First-principles data

compound	space group	theory	result	experiment
gallium aluminum vanadium oxide (GaAlV2O6)	No. 146	DFT-HSE06	highest V on-site moment magnitude within atom-centered spheres 1.56 Bohr magnetons	-
thallium silver calcium fluoride (TlAg2CaF8)	No. 10	DFT-HSE06	highest Ag on-site moment magnitude within atom-centered spheres 0.34 Bohr magnetons	-
CuRb2ClF3	No. 41	DFT-HSE06	highest Cu on-site moment magnitude within atom-centered spheres 0.78 Bohr magnetons	-
BaCoCm2O5	Immm	DFT-HSE06	largest site-projected moment magnitude in the curium atomic spheres 6.39 Bohr magnetons; highest Co on-site moment magnitude within atom-centered spheres 2.49 Bohr magnetons	-
lanthanum nickel cobalt oxide (La2NiCoO6)	No. 14	DFT-HSE06	highest Ni on-site moment magnitude within atom-centered spheres 1.59 Bohr magnetons; highest Co on-site moment magnitude within atom-centered spheres 1.34 Bohr magnetons	-
barium cobalt iridium oxide (BaCoIrO6)	No. 149	DFT-HSE06	highest O on-site moment magnitude within atom-centered spheres 0.12 Bohr magnetons	-
La2AgPtO6	C2/m	DFT-HSE06	highest Ag on-site moment magnitude within atom-centered spheres 0.44 Bohr magnetons; highest O on-site moment magnitude within atom-centered spheres 0.12 Bohr magnetons	-
sodium manganese bromide (Na2Mn3Br8)	No. 166	DFT-HSE06	highest Mn on-site moment magnitude within atom-centered spheres 4.57 Bohr magnetons	-
MnPbGe2Cl8	No. 2	DFT-HSE06	highest Mn on-site moment magnitude within atom-centered spheres 4.47 Bohr magnetons	-
RuMnLaCaO6	No. 7	DFT-HSE06	highest Mn on-site moment magnitude within atom-centered spheres 4.04 Bohr magnetons; highest Ru on-site moment magnitude within atom-centered spheres 1.52 Bohr magnetons	-
NbMnLaBaO6	No. 1	DFT-HSE06	highest Mn on-site moment magnitude within atom-centered spheres 4.21 Bohr magnetons	-
indium tantalum bromide (In2TaBr6)	No. 2	DFT-HSE06	highest Ta on-site moment magnitude within atom-centered spheres 0.59 Bohr magnetons	-
C15H16ClCuN3O2	P-1	DFT-HSE06	highest Cu on-site moment magnitude within atom-centered spheres 0.71 Bohr magnetons	-
Fe3Bi3Sr6BaO16	No. 107	DFT-HSE06	highest Fe on-site moment magnitude within atom-centered spheres 3.80 Bohr magnetons; highest O on-site moment magnitude within atom-centered spheres 0.16 Bohr magnetons	-
strontium calcium manganese oxide (Sr6CaMn4O13)	No. 4	DFT-HSE06	highest Mn on-site moment magnitude within atom-centered spheres 3.11 Bohr magnetons	-
thallium barium iron bromide (TlBaFe2Br8)	No. 1	DFT-HSE06	highest Fe on-site moment magnitude within atom-centered spheres 3.91 Bohr magnetons; highest Br on-site moment magnitude within atom-centered spheres 0.16 Bohr magnetons	-
AuSe4S2Cl2	P-1	DFT-HSE06	highest Au on-site moment magnitude within atom-centered spheres 0.36 Bohr magnetons; highest Cl on-site moment magnitude within atom-centered spheres 0.11 Bohr magnetons	-
cesium gold fluoride (Cs2AuF6)	No. 12	DFT-HSE06	highest Au on-site moment magnitude within atom-centered spheres 0.40 Bohr magnetons; highest F on-site moment magnitude within atom-centered spheres 0.22 Bohr magnetons	-
magnesium manganese indium oxide (MgMnInO4)	No. 91	DFT-HSE06	highest Mn on-site moment magnitude within atom-centered spheres 3.37 Bohr magnetons	-
SrEuNiWO6	F-43m	DFT-HSE06	highest Eu on-site moment magnitude within atom-centered spheres 6.86 Bohr magnetons; highest Ni on-site moment magnitude within atom-centered spheres 1.72 Bohr magnetons	-
gadolinium silver iron oxide (GdAg2FeO4)	No. 164	DFT-HSE06	highest Gd on-site moment magnitude within atom-centered spheres 6.84 Bohr magnetons; highest Fe on-site moment magnitude within atom-centered spheres 4.11 Bohr magnetons	-
MnSO4	No. 31	DFT-HSE06	highest Mn on-site moment magnitude within atom-centered spheres 4.28 Bohr magnetons	MnSO4 (Cmcm): ordered moment = 4.8 μB (for Mn, 4.2 K, neutron powder diffraction)
Ba2LuCrO6	Fm-3m	DFT-HSE06	highest Cr on-site moment magnitude within atom-centered spheres 0.95 Bohr magnetons	-
Li2MnP4O12	Pnma	DFT-HSE06	highest Mn on-site moment magnitude within atom-centered spheres 4.23 Bohr magnetons	-
sodium actinium tungsten oxide (NaAc2WO6)	No. 148	DFT-HSE06	highest W on-site moment magnitude within atom-centered spheres 0.41 Bohr magnetons	-
TlGeVCl6	No. 149	DFT-HSE06	highest V on-site moment magnitude within atom-centered spheres 1.76 Bohr magnetons	-
Cs3NaCd2F9	P-3m1	DFT-HSE06	highest Cd on-site moment magnitude within atom-centered spheres 0.11 Bohr magnetons; highest F on-site moment magnitude within atom-centered spheres 0.11 Bohr magnetons	-
CoZrF6	R-3m	DFT-HSE06	highest Co on-site moment magnitude within atom-centered spheres 2.67 Bohr magnetons	-
Co3MnO8	R-3m	DFT-HSE06	highest Mn on-site moment magnitude within atom-centered spheres 2.66 Bohr magnetons; highest Co on-site moment magnitude within atom-centered spheres 1.07 Bohr magnetons	-
BaMnH2Cl8	C2/m	DFT-HSE06	highest Mn on-site moment magnitude within atom-centered spheres 3.14 Bohr magnetons	-
MnLiGeO4	No. 74	DFT-HSE06	highest Mn on-site moment magnitude within atom-centered spheres 3.35 Bohr magnetons	-
barium magnesium tantalum oxide (Ba2MgTaO6)	No. 225	DFT-HSE06	highest O on-site moment magnitude within atom-centered spheres 0.18 Bohr magnetons	-